First-principles data

Ir4SeO7 (space group R-3), close pair by HSE12s (remark: doubtful: it includes the strain energy of another functional's geometry) → defect–defect interaction energy (negative if attractive) -0.500 eV
3R-CaGe2 by PBEsol → volume 24 Å^3/atom
Pd2Au2Bi, (100) film, about 14 Å thick (on the ordered crystal's own axes), with Cu for the outermost Au by HSE06 → density of states N(E) averaged over approximately EF ± 0.2 eV 0.373 states/eV per atom
yttrium palladium aluminum silicide Y3PdAl3Si2 (space group P-62m), (10-10) surface plane, 11.8 Å film by PBEsol → surface energy σ 1.4 J m⁻²
LiCO2 (space group P21/c), N substituting for C, 1 in 8 by vdW-DF-cx → total spin magnetic moment of the cell 1 μ_B, maximum site-projected spin moment 0.261 μ_B
Ag2ZnCl4 (space group I-4), Au substituting for Zn, 1 in 5 by PBEsol → total spin magnetic moment of the cell 0.996 μ_B, maximum site-projected spin moment 0.203 μ_B
Al6P2As3Sb (space group P3m1), neutral P-on-As antisite defect (site 3 of 3), 48-atom cell, from the pure elements by AM05 (remark: doubtful: it includes the strain energy of another functional's geometry) → formation energy -0.2 eV
L12 Fe3Ga by PBEsol → density of states N(E) averaged over approximately EF ± 0.4 eV 0.676 states/eV per atom, spin polarization near EF -14.37 %, maximum site-projected spin moment 2.345 μ_B [experimental value: Fe3Ga (Fm-3m): ordered moment 1.7 μB (for Fe)]
Ti6Pt7Al16 (space group Fm-3m), Zr substituting for Ti, 1 in 6 by PBEsol → density of states N(E) averaged over approximately EF ± 0.4 eV 0.331 states/eV per atom
BaSrYTaO6 (space group I-4) by HSE06+BSE → lowest direct exciton binding energy 0.712 eV, E_opt (first bright exciton) 4.798 eV, refractive index at 589 nm including excitonic effects 2.173
InAl2As3 (space group Cc), Ti substituting for Al (site 1 of 2), 1 in 12 by LDA → total spin magnetic moment of the cell 1 μ_B, maximum site-projected spin moment 0.909 μ_B
TeSe3O (space group P1) by PBEsol → computed width of the largest electronic gap close to EF 1.054 eV, computed HOMO-LUMO energy gap ΔEHL 1.054 eV
intermetallic Rh5In6 (space group Immm), Pb replacing In (12-fold site), 8.33% Pb by MS-PBEl → density of states N(E) averaged over approximately EF ± 0.4 eV 0.431 states/eV per atom
Sr2Fe2OSe2F2 (space group I4/mmm), neutral Fe self-interstitial, 36-atom cell, from the pure elements by PBEsol (remark: doubtful: the cell isn't fully relaxed) → formation energy 2.2 eV
ordered BaS0.25Se0.75 (space group R-3m), (11-20) surface plane, 11.5 Å film by HISS → electron affinity χ 1.8 eV
magnesium tantalum nitride Mg2TaN3, slab model of the (100) surface, about 10 Å thick ({11-20} on the underlying hexagonal axes), with Zn for the outermost Mg by PBEsol → average nearest-neighbor distance 1.941 Å, thickness d from the bottommost to the topmost atom 8.147 Å, nearest-neighbour separation between a substitutional atom and the host film 1.901 Å
RhSn4 (space group Ccce), (110) surface, 5.5 Å film by LDA → E_vac − EF 4.5 eV
AgHgSBr (space group Pmma), P replacing S, 1 in 8 by HSE06 (remark: doubtful: it includes the strain energy of another functional's geometry) → substitution energy E_sub 1.7 eV
KO3I (space group P21/m), (010) surface plane, 9.6 Å film by PBEsol → electron affinity χ 3.0 eV
intermetallic V2Ir3Al (space group P4/mmm), In replacing Al, 1 in 4 by HSE12s → density of states N(E) averaged over approximately EF ± 0.4 eV 0.599 states/eV per atom
beryllium cadmium telluride BeCd3Te4 (space group I-42m), (100) surface plane, 9.4 Å film by WC → electron affinity χ 4.7 eV
ZrSn3S4Se4 (space group C2/m), As replacing S (next to 3 Sn), 12.5% As by MS0 → computed width of the largest electronic gap close to EF 0.297 eV, computed HOMO-LUMO energy gap ΔEHL 0.000 eV
scandium gallium aluminum nitride Sc2Ga3AlN6 (space group C2/m), (100) surface plane, 4.5 Å film by mBEEF (remark: doubtful: it includes the strain energy of another functional's geometry) → surface energy σ 2.3 J m⁻²
mercury zinc telluride Hg3Zn4Te7 (space group Cm), Cu replacing Zn (site 4 of 4), 1 in 12 by PBEsol → substitution energy E_sub 0.9 eV